Simulation summary

| Compound | Space group | System | Method | Remark | Result | expt. |
|---|---|---|---|---|---|---|
| C3H7NO2 | P-1, No. 2 | 2 GPa | DFT-LDA | - | V/N 7 Å^3/atom | C3H7NO2 (P-1) at ambient pressure: volume = 9.91 Å³/atom (diffraction) |
| C22H12S4 | P-1, No. 2 | 4 GPa | RS-DDH | - | calculated VBM–CBM gap 2.4 eV | - |
| La-Co-Ga compound La2CoGa8 | P4/mmm, No. 123 | -1% [100] uniaxial strain | optB88-vdW | - | average DOS within approximately ±0.4 eV of the Fermi level 0.424 states/eV per atom | - |
| Os2SSb2Te | P-1, No. 2 | - | OFR2 | - | calculated VBM–CBM gap 0.7 eV | - |
| tantalum vanadium tin selenide Ta2VSnSe8 | P3m1, No. 156 | -3% strain along [11-20], no Poisson relaxation | PBEsol+DMFT | - | largest long-lived d-shell local moment in the paramagnetic state 1.129 Bohr magnetons; maximum instantaneous local moment of a d shell 2.109 Bohr magnetons; quasiparticle mass enhancement factor m*/mb 1.655 | - |
| Ag3BrCl2Te6 | P1, No. 1 | - | HSE06 hybrid DFT | - | ΔEf -0.2 eV/atom | - |
| infinite-layer LaNiO2 | - | - | optPBE-vdW | doubtful | V/N 13 Å^3/atom | - |
| BaPbAl4Se4Te4 | C222 | - | N12 | - | average electron effective mass 0.89 m0 | - |